## MnTeO4 (space group P2/c)
DFT-HSE06 results
enthalpy of formation: -1.31 eV/atom

## AuSe (space group P21/c)
r2SCAN+D4 results
decomposition energy ΔEd (compound minus competing phases): 26 meV/atom
DOS at EF: 0.11 per eV per atom

## ZnAl3SiN5 (space group Cm)
DFT-r2SCAN results
compression modulus: 208 GPa

## Ni3B (space group R-3c)
DFT-PBEsol results
enthalpy of formation: -0.11 eV/atom
experiment: Ni3B (orthorhombic, Pnma): formation enthalpy = -88.9 kJ/mol (298 K)

## ScHfCo4 (space group F-43m)
DFT-PBEsol results
full-QHA αV/3 at room temperature (PBEsol): 9.6 ×10⁻⁶ K⁻¹
absolute ratio of negative- to positive-Grüneisen mode contributions to thermal expansion at room temperature (PBEsol): 0.00 %

## TiWRe2 (space group R-3m), (01-15) slab
DFT-r2SCAN results
E_surf: 3.65 J/m²

## TiAl5 (space group Cmmm), (010) slab
DFT-r2SCAN results
work function Φ: 4.36 eV

## 2H delafossite CuCrO2, temperature: 300, grain: 1000
r2SCAN+U results
remark: without scattering by spins
phonon thermal conductivity κph in the direction where it is highest, from the Boltzmann equation with r2SCAN+U at room temperature: 79.84 W/mK
r2SCAN+U BTE mean phonon thermal conductivity at room temperature neglecting phonon-isotope scattering: 71.21 W/mK
κL along a at room temperature (BTE, r2SCAN+U): 63.89 W/mK
lattice thermal conductivity along the b axis at room temperature (BTE, r2SCAN+U): 63.89 W/mK
κL along c at room temperature (r2SCAN+U, phonon BTE): 79.84 W/mK
experiment: CuCrO2 (R-3m): thermal conductivity = 5.5 W/(m K) (polycrystal, 300 K)

## BeSiO3 (space group Ibam), temperature: 300, grain: 20
Boltzmann equation in PET-MAD, on a structure that the potential relaxed and DFT didn't results
proportion of lattice thermal conductivity due to interband phonon tunnelling at room temperature (Boltzmann transport, machine-learned interatomic potential): 2.06 %
four-phonon scattering fraction for heat-carrying phonons at room temperature (BTE, MLIP): 10.7 %
MLIP-BTE mean free path Λ50 at 50% thermal conductivity accumulation at room temperature: 80.6 nm
a-axis lattice thermal conductivity at room temperature (BTE, machine-learned potential): 30.59 W/mK
BTE-calculated LTC along the b axis at room temperature using a machine-learning force field (MLFF): 22.26 W/mK
lattice contribution to the c-axis thermal conductivity at room temperature from Boltzmann transport theory with a machine learning potential (MLP): 25.27 W/mK

## YZrONS (space group P3m1)
DFT-r2SCAN results
enthalpy of formation: -2.68 eV/atom

## Ti3O4 (space group Cmc21)
r2SCAN+U results
shear modulus G: 87 GPa
modulus of elasticity: 225 GPa

## YTcRu (space group Cmcm), (112) slab
DFT-r2SCAN results
E_surf: 2.07 J/m²

## CuGeSiBAs4 (space group I-4)
DFT-r2SCAN results
enthalpy of formation: -0.03 eV/atom

## (CF4)(SF4) (space group Cmc21), element: S
the Bethe-Salpeter equation for an X-ray absorption spectrum (on r2SCAN's bands) results
BSE absorption cross-section at the first S K-edge peak: 0.68 Mb

## GaAl4As5 (space group P3m1), temperature: 300
DFT-r2SCAN results
lattice contribution to the c-axis thermal conductivity at room temperature from Boltzmann transport theory at the r2SCAN level: 29.08 W/mK

## antipolar orthorhombic ZrO2
DFT-r2SCAN results
atomic volume: 11.8 Å³ per atom
experiment: ZrO2 (P21/c): volume = 11.70 Å³/atom (diffraction)